| Formula | Space group | System | Theory | Remark | Result | experimental value |
|---|---|---|---|---|---|---|
| anhydrite (CaSO4) | Cmcm | -4.5% biaxial strain in the (010) plane | DFT (PBEsol) | without LO-TO splitting | highest zone-center phonon frequency 1140 cm-1 | unstrained CaSO4 (Cmcm): highest zone-centre phonon = 1160 cm⁻¹ (Raman) |
| AlGa₂In₃As₆ | P3m1 | - | DFT (PBEsol) | - | volume 25.5 Å³/atom | - |
| corundum-type In₂O₃ | R-3c | -1% (0001) biaxial strain | DFT (PBE) | - | lattice constant a 5.525 Å; lattice constant c 14.92 Å; density 7.014 g/cm³; mean distance to the nearest neighbour 2.149 Å; shortest distance from In to its first shell of neighbours 2.149 Å; longest distance from In to its first shell of neighbours 2.281 Å | unstrained In2O3 (α, corundum, R-3c): a = 5.487, c = 14.51 Å, density = 7.3115 g/cm³ |
| Pb5HgS3Te3 | P3m1 | - | r2SCAN meta-GGA | - | density 6.217 g/cm³; mean distance to the nearest neighbour 2.858 Å; lattice constant a 4.308 Å; lattice constant c 28.52 Å; mean distance from the Pb site to its 4 nearest neighbours 3.068 Å | - |
| Hf2ZrS6 | - | sheet, +1.5% biaxial strain in its plane | DFT (PBE) | - | electron affinity 5.11 eV | - |
| MoSTe | R3m | -1.2% (0001) biaxial strain | PBE+D3(BJ) | - | lattice constant a 3.288 Å; lattice constant c 19.28 Å; density 7.057 g/cm³; mean distance to the nearest neighbour 2.508 Å; shortest distance from S to its first shell of neighbours 2.409 Å; longest distance from S to its first shell of neighbours 2.409 Å | - |
| Ni₂Pt₃Fe₅ | P4/mmm | - | revPBE | - | net magnetic moment 1.65 μB/atom | - |
| ordered Ge₀.₅Si₀.₅C | P-6m2 | at a pressure of 8 GPa | PBE+D3(BJ) | - | volume 12.9 Å³/atom | - |
| In2Ga3P5 | R3m | - | PET-OMat-S+D3(BJ) (machine-learned potential) | - | lowest optical phonon at the zone centre (negative if imaginary) 39.92 cm⁻¹ | - |
| PdNi3Si4 | Pm | -0.5% uniaxial strain along [100] | DFT (PBE) | - | longest distance from Ni to its first shell of neighbours 2.788 Å; mean transverse strain 0.162 % | - |
| ScLaO₃ | P3m1 | - | r2SCAN meta-GGA | doubtful: it includes the strain energy of another functional's geometry | formation energy -3.59 eV/atom | - |
| MgI2 | P42/nmc | - | r2SCAN+D3(BJ) | - | bulk modulus 12 GPa | - |
| Hg2Cd2S3Se | P3m1 | - | DFT (PBE) | - | formation energy -0.37 eV/atom | - |
| PbSTe | - | two-dimensional structure | HSE06 hybrid DFT | - | calculated band gap 0.00 eV | - |
| ordered Sn₀.₂Si₀.₃Ge₀.₅ | Imm2 | - | GFN1-xTB (tight binding) | - | volume 24.8 Å³/atom | - |
| ScAlO3 | P63/mmc | - | DFT-LDA | - | elastic Debye temperature 808.7 K | - |